NaTlNiF6 [P-31c] by r²SCAN+U (remark: the magnetic order is undecided) => largest atom-resolved magnetic moment 1.75 Bohr magnetons, magnetization 0.19 T, ferromagnetic stabilization energy relative to the lowest competing magnetic order 0.0 meV per magnetic atom
ordered Sc0.25Ga0.75N [Cm] by HSE06, on the structure from r²SCAN, of the electrons alone, at long wavelengths => HSE06 birefringence 0.030, refractive index n (HSE06) 2.326
Li3Al2CrO6 [C2/m] by r²SCAN+U => cell volume per atom 8 Å³/atom
chalcopyrite ZnSnP2 [I-42d], (101) surface by DFT-r2SCAN => specific surface energy 0.8 J m-2
Ba2CuScO4 [P4/mmm] by perturbation theory (r²SCAN+U) => electronic dielectric constant supplied to AMSET 4.3
Bi4CdSe7 [P-3m1] by Boltzmann equation in r²SCAN+rVV10 => off-diagonal fraction κOD/κL at 300 K (BTE, r2SCAN) 14.34 %, r2SCAN Boltzmann-equation mean phonon linewidth relative to frequency at 300 K 4.12 %, directionally averaged lattice thermal conductivity κL at 300 K from the r2SCAN phonon BTE 1.49 W m-1 K-1
β-selenium dioxide by the Bethe-Salpeter equation (on r²SCAN's bands) => Eb^BSE (lowest singlet exciton) 1.338 eV, exciton singlet–triplet splitting 522.3 meV, oscillator strength of the first bright exciton along its strongest polarization direction 10.7 per nm³, total oscillator strength of the lowest bright exciton 3.57 per nm³, E(first non-dark singlet) − E(S1) 0.000 meV, energy separation from S1 to the first bright excitonic state 0.000 meV
In4Sb2S9 [P-3c1] by r²SCAN+rVV10 => bulk modulus K 79 GPa
scheelite hafnium germanate by DFT-r2SCAN => r2SCAN-BTE phonon thermal conductivity at 300 K, maximised over all directions 13.82 W m-1 K-1
sinoite (disilicon dinitride oxide) by DFT-r2SCAN => fully quasi-harmonic mean linear thermal expansivity at T = 300 K computed with r2SCAN 1.1 ppm/°C, r²SCAN fraction of the positive part of CTE(300 K) compensated by modes with γi < 0 35 %; vs measured: linear thermal expansion coefficient 4.3 10⁻⁶/K (ceramic, 298 to 1273 K)
Sr2Mg5Ag5 [Pmmm] by DFT-r2SCAN => ρ_calc 4.92 g/cc, formation energy with respect to competing phases 22 meV/atom, cohesive energy 2.41 eV atom⁻¹, D(EF) 0.48 per eV per atom
B2 MgAg [Pm-3m], spin-orbit: if heavy by DFT-r2SCAN => phonon-limited electrical resistivity at 300 K in the lowest-resistivity direction 3.75 μΩ cm, ρ_max/ρ_min over crystal directions 1.00, electrical resistivity due to phonon scattering at 77 K in the Ziman approximation, using r2SCAN with any correction for spin-orbit interaction 0.72 μΩ cm, relative increase in electron-phonon resistivity with temperature at 300 K in r²SCAN (spin-orbit correction included, if any) 0.353 % per K, τ_Drude (300 K, r2SCAN, SOC-corrected where applicable) 17.5 fs, ωp (r2SCAN + SOC correction, if any) 8.62 eV
Ti2NbO [Cmmm] by DFT-r2SCAN => E_f -1.4 eV atom⁻¹
Ca2Ge3O8 [C2/m] by Boltzmann equation in r²SCAN => off-diagonal fraction κOD/κL at 300 K (BTE, r2SCAN) 6.37 %, highest-to-lowest directional ratio of lattice thermal conductivity κl at 300 K obtained by solving the BTE with r2SCAN force constants 1.67, smallest principal value of the lattice thermal conductivity tensor at 300 K calculated with the r²SCAN functional 6.07 W m-1 K-1, r2SCAN Boltzmann-equation mean phonon linewidth relative to frequency at 300 K 2.51 %, directionally averaged lattice thermal conductivity κL at 300 K from the r2SCAN phonon BTE 7.63 W m-1 K-1
ScGe2 (scandium digermanide) [Cmcm], (041) facet by DFT-r2SCAN => E_vac − EF 4.5 eV
AgCu2PS4 [Pmn21] by DFT-r2SCAN => bulk modulus K 77 GPa
AgHgS [C2/m] by DFT-r2SCAN => E_f -0.2 eV atom⁻¹
HfSiS [P4/nmm] by DFT-r2SCAN => median-to-maximum ratio of the plasma frequencies along the three principal axes 1, solar absorptance of a flat surface 54 %, luminous transmittance in daylight (200 nm film) 0.00 %, −ε1/ε2 at 555 nm 0.00, reflectivity R(λ = 555 nm) 43 %, reflectance difference between polarizations at 555 nm 3 points
Zr3N4 (zirconium(IV) nitride) [Cmcm] by DFT-r2SCAN => ρ_calc 6.38 g/cc, cohesive energy 6.95 eV atom⁻¹; vs measured: Zr3N4 (cubic (c-Zr3N4), I-43d): density 7.15 g/cm³
CuTa2O6 [P42/mnm] by r²SCAN+U with the gap of HSE06, with independent particles => extinction coefficient k of the film at 365 nm 0.04, film refractive index at 365 nm 2.47
NiPt2 (013) surface [Pnma] by DFT-r2SCAN => specific surface energy 1.7 J m-2
MgCN2 (magnesium cyanamide) [R-3m] by derived from AMSET without the carriers' screening of phonons (r²SCAN's bands fitted to HSE06's, with spin-orbit coupling), and from the phonons' Boltzmann equation (r²SCAN) => maximum p-type thermoelectric figure of merit at 600 K (κL scaled from 300 K) 0.026
1T-MoS2 [P-3m1] by r²SCAN+rVV10 => bulk modulus K 52 GPa; vs measured: MoS2 (P63/mmc): bulk modulus 53.4 GPa (powder, energy-dispersive synchrotron XRD in a diamond anvil cell)
Li2In2GeS6 [Cc] by r²SCAN+rVV10 => bulk modulus K 32 GPa
Zr6ZnBi2 [P-62m] by isotropic Eliashberg theory in r²SCAN => r2SCAN superconducting transition temperature from isotropic Eliashberg theory 0.0 K
NaBa3In [Cmcm] by r²SCAN+rVV10 => current spin polarisation (positive for majority spin) 0.00 %, root-mean-square band velocity at EF 2.16 10⁵ m/s, ħω_p (minimum over directions) 0.60 eV, electron mean free path–resistivity product λρ_0 63.5 10⁻¹⁶ Ω m², ρλ figure of merit along the optimum axis 45.4 10⁻¹⁶ Ω m², resistivity scaling figure of merit ρ0 × λ (worst axis) 251.4 10⁻¹⁶ Ω m²
Na2GeS3 [P-1] by DFT-HSE06 => computed electronic band gap 3.4 eV
Rb2PO3F [Pnma] by HSE06+D3 => cell volume per atom 18 Å³/atom; vs measured: volume 18.15 Å³/atom (290 K, diffraction)
Nd3MnBi5 [P63/mcm] by DFT-PBEsol => bulk modulus K 59 GPa
monticellite (calcium magnesium orthosilicate) [Pnma] by DFT-HSE06 => E_f -3.1 eV atom⁻¹; vs measured: formation enthalpy -3.3502 eV/atom (monticellite, 298.15 K)
SrPtZn4 [P-6m2] by r²SCAN, from the Fermi surface => average plasma frequency ωp 5.58 eV
Al2O3 (alumina) [Pna21] by DFT-HSE06 => E_f -3.1 eV atom⁻¹; vs measured: formation enthalpy -1662.3 kJ/mol (κ, 298.15 K)